Within DFT-HSE06, CNd2O5 in Cmcm (remark: 4f levels left out) is found to have a theoretical min. direct gap of 5.54 eV.

Within DFT-HSE06, AuPS4 in P-1 is found to have a theoretical min. direct gap of 2.24 eV.

Within r2SCANh, AgGaSnS4 in I-4 is found to have a theoretical min. direct gap of 2.64 eV, a theoretical band gap including spin-orbit coupling of 2.56 eV, a density of 4.16 g/cc and a decomposition energy ΔEd (compound minus competing phases) of 23 meV per atom.

BiO6ScSr2 in P21/c was studied in DFT-HSE06, where its theoretical min. direct gap equals 3.86 eV.

GaHo3O6 in Cmc21 was studied in r2SCANh (remark: 4f levels left out), where its theoretical min. direct gap equals 5.33 eV and its theoretical band gap including spin-orbit coupling equals 5.18 eV.

Measurements on CrO4Ta (alloy, P42/mnm) find a band gap of 2.82 eV (UV-vis diffuse reflectance). Within DFT-HSE06, CrO4Ta in I41md is found to have a theoretical min. direct gap of 4.03 eV and a theoretical band gap including spin-orbit coupling of 3.99 eV.

Ba3Nb6Si4O26 in P-62m was studied in DFT-HSE06, where its theoretical min. direct gap equals 3.87 eV.

MgGa2Te2Se2 in C2 was studied in DFT-HSE06, where its theoretical min. direct gap equals 2.32 eV, its theoretical band gap including spin-orbit coupling equals 2.14 eV, its density equals 4.68 g/cc and its decomposition energy ΔEd (compound minus competing phases) equals 26 meV per atom.

Within HSE06+D3, BiSb3Se6 in R3m is found to have a theoretical min. direct gap of 0.19 eV, a density of 6.70 g/cc and a decomposition energy ΔEd (compound minus competing phases) of 19 meV per atom.

beta-F3Y was studied in DFT-HSE06, where its theoretical min. direct gap equals 10.26 eV.

Within DFT-r2SCAN, calcite-type AlBO3 in R-3c is found to have a theoretical min. direct gap of 6.95 eV.

O4SnZr in Cmmm was studied in DFT-HSE06, where its theoretical min. direct gap equals 3.94 eV and its theoretical band gap including spin-orbit coupling equals 3.94 eV.

Within HSEsol, HgZn3Se4 in Pmn21 is found to have a theoretical min. direct gap of 1.61 eV, a theoretical band gap including spin-orbit coupling of 1.49 eV, a density of 6.24 g/cc and a decomposition energy ΔEd (compound minus competing phases) of 8 meV per atom.

Experimentally, GeNa2O3 (orthorhombic, Cmc21) has a density of 3.31 g/cm³. GeNa2O3 in P212121 was studied in DFT-HSE06, where its theoretical min. direct gap equals 4.69 eV, its density equals 3.23 g/cc and its decomposition energy ΔEd (compound minus competing phases) equals 67 meV per atom.

ZrSnO3 in R3m was studied in DFT-HSE06, where its theoretical min. direct gap equals 3.76 eV.

Within DFT-HSE06, BaBiO(BO3) in Pnma is found to have a theoretical min. direct gap of 5.23 eV, a theoretical band gap including spin-orbit coupling of 4.81 eV, a density of 6.38 g/cc and a decomposition energy ΔEd (compound minus competing phases) of -14 meV per atom.